Computed values

r2SCAN gives tetragonal Fe3Co3Pd2 (P4mm, #99) an average DOS within approximately ±0.2 eV of the Fermi level of 0.453 states/eV per atom, a spin polarization P close to the Fermi level of -45.22 % and a maximum local spin moment of 3.144 μB.
SevenNet-0 (machine-learned potential) predicts that MgCu4P2 (R-3m) (-2% uniaxial strain along [11-20]) has a volume per atom of 14 Å³ per atom.
GAM gives monoclinic Ca3RuO6 (C2/m, #12) (at the lattice parameters of Ba3RuO6) (remark: doubtful: a control may not isolate what it is meant to, or may not be quite as described) an average DOS within approximately ±0.2 eV of the Fermi level of 0.462 states/eV per atom.
PBEsol gives CdHg4SeTe4 (Imm2) a bulk modulus K of 43 GPa.
r2SCAN gives trigonal ordered Hf0.5Zr0.5Fe2 (P-3m1, #164) a net magnetic moment μ of 1.2 μB/atom.
PET-OMat-S (machine-learned potential) gives orthorhombic Nb6AgHg3 (Amm2, #38) a volume per atom of 19 Å³ per atom.
rev-vdW-DF2 gives Sc2CF2 (R-3m) a formation energy from the elements of -2.6 eV/atom.
r2SCAN gives tetragonal Ni5Mn2Sb (I4/mmm, #139) a theoretical density of 8.919 g/cc, a mean nearest-neighbour (NN) spacing of 2.544 Å, an a-axis lattice constant of 3.685 Å, a lattice parameter c of 14.39 Å and a Ni-site bond length averaged over the 12 nearest neighbours of 2.590 Å.
r2SCAN gives Y2Ga2Se (R-3m) (+1.5% biaxial strain in the (0001) plane) an a-axis lattice constant of 4.172 Å, a lattice parameter c of 22.62 Å, a theoretical density of 5.791 g/cc, a mean nearest-neighbour (NN) spacing of 2.771 Å, a shortest Ga–X distance (X in the first shell) of 2.483 Å and a d_max from Ga to its first coordination shell of 2.483 Å.
PBEsol predicts that monoclinic MgCdHg4S6 (Cm, #8) (uniaxial [100] strain of +1.6%) has a volume per atom of 25 Å³ per atom.
PBEsol predicts that tetragonal Mg2SnSiAs4 (I-4, #82) (under biaxial strain of -1% in the (100) plane) has a mh* (harmonic average over directions) of 0.244 m_0, a median optical transition energy of 3.572 eV, a strain-induced change in total energy of 1.193 meV/atom and a mean in-plane stress σ∥ (positive = tensile) of -0.744 GPa.
PBEsol predicts that tetragonal Ba3Ga2O6 (I4/mmm, #139) has a volume per atom of 15 Å³ per atom.
PBEsol+SOC predicts that tetragonal Mo2FeGaN (P4/mmm, #123) has a net magnetic moment μ of 0.3 μB/atom.
SevenNet-0 (machine-learned potential) gives monoclinic V2Au (C2/m, #12) (under biaxial strain of +1% in the (100) plane) a strain-induced change in total energy of 1.265 meV/atom and a mean in-plane stress σ∥ (positive = tensile) of 1.367 GPa.
r2SCAN gives tetragonal K2SrCdSb2 (P-4m2, #115) (at the lattice parameters of Rb2SrCdSb2) an average electron effective mass of 0.13 m_0.
PBEsol gives cubic NaYbF3 (Pm-3m, #221) (remark: 4f levels left out) a median optical transition energy of 13.27 eV and an average DOS within approximately ±0.2 eV of the Fermi level of 4.014 states/eV per atom.
TM gives cubic Zn2AgS4 (Fd-3m, #227) (at the lattice parameters of Co2AgS4) a computed energy gap of 0.0 eV.
EAM (force field) gives orthorhombic FePtNi4 (Cmmm, #65) (under biaxial strain of +3% in the (100) plane) a strain-induced change in total energy of 8.447 meV/atom and a mean in-plane stress σ∥ (positive = tensile) of 3.456 GPa.
In experiments on Bi2S3 (Pnma), the smallest direct gap is 1.7 eV (electrodeposited film). M06 predicts that bismuthinite (bismuth sulfide) (Pnma, #62) (uniaxial [001] strain of -1%) has a computed minimum vertical band gap of 2.821 eV.
PET-OMat-S (machine-learned potential) predicts that trigonal Ni5Cu7 (P3m1, #156) (under biaxial strain of +1.2% in the (0001) plane) has a strain-induced change in total energy of 3.149 meV/atom and a mean in-plane stress σ∥ (positive = tensile) of 3.634 GPa.
In experiments on CsPbI3 (Pnma), the formation enthalpy is -538.9 kJ/mol (solution calorimetry in DMSO). PBEsol predicts that orthorhombic CsPbI3 (cesium lead iodide) (Cmcm, #63) has a formation energy from the elements of -1.2 eV/atom.
Measurements on FeCoRuGe (F-43m) find a saturation moment per atom of 1.25 μB (5 K, isothermal magnetisation). r2SCAN gives rhombohedral FeCoRuGe (R3m, #160) a net magnetic moment μ of 1.2 μB/atom.
optB88-vdW gives trigonal LaIrSbO6 (P-31m, #162) (remark: doubtful: it includes the strain energy of another functional's geometry) an energy per atom referenced to the P312 atomic arrangement of 42.23 meV/atom.
PBEsol predicts that rhombohedral Be2Zn3Te5 (R3m, #160) has an average electron effective mass of 0.43 m_0.